Calculated properties

| formula | symmetry | system | functional | remark | result | expt. |
|---|---|---|---|---|---|---|
| Pd3In | Pm-3m | - | PET-OMAD-S (machine-learned potential) | - | K0 157 GPa | - |
| BrFSn | #129 | - | r²SCAN | - | volumetric mass density 5.482 g/cm3; mean NN distance 2.709 Å; lattice parameter a 4.059 Å; c-axis lattice parameter 7.999 Å; avg. NN distance at the Sn site (4 neighbors) 2.498 Å | - |
| ordered Hg0.75Mg0.25S0.25Se0.75 | #6 | - | PET-OMat-S (machine-learned potential) | - | cell volume per atom 28.8 Å³/atom | - |
| ordered FrCs3Te1.5Se0.5 | #42 | - | MN15-L | doubtful | directionally averaged hole effective mass (harmonic mean) 1.900 m₀ | - |
| ordered LaIn0.5Al0.5 | #123 | - | r²SCAN | - | electronic density of states near the Fermi level (within about 0.2 eV) 0.428 states/eV per atom; average vF 4.085 10⁵ m/s; unscreened plasma energy averaged over polarisation directions 3.072 eV; ħω_p,ab 3.095 eV; bare c-axis plasma frequency ωp,c 3.024 eV; ⟨ρλ⟩ (orientational average) 33.37 10⁻¹⁶ Ω m² | - |
| pyrite-type GeN2 | - | biaxially strained by +1.5% in the (001) plane | GGA-PBEsol | - | theoretical smallest valence-to-conduction band gap at the same k-point 2.559 eV | - |
| wolframite-type MoNiO4 | #13 | - | PBEsol+U | not the ground state | highest spin magnetic moment among all atomic sites 1.764 μB | MoNiO4 (C2/m): ordered moment = 1.45 μB (for Ni, 1.5 K, neutron powder diffraction) |
| Al2AsBP2 | #119 | - | M08-SO | - | theoretical smallest valence-to-conduction band gap at the same k-point 3.877 eV | - |
| AlB4N5 | #119 | - | GGA-PBEsol | - | cell volume per atom 6.7 Å³/atom | - |
| GeI6ScTl | #149 | - | GLLB-SC | - | directionally averaged hole effective mass (harmonic mean) 3.590 m₀ | - |
| MgYPdCu | F-43m | - | HSE | doubtful: it includes the strain energy of another functional's geometry | formation energy -0.56 eV/atom | - |
| Co2IrLa | #12 | - | GGA-PBEsol | doubtful: it relaxed to a cell whose proportions differ from the given one's by over 8% | wavenumber of the lowest-lying optical phonon at the Brillouin zone centre (negative if imaginary) 64.08 cm⁻¹ | - |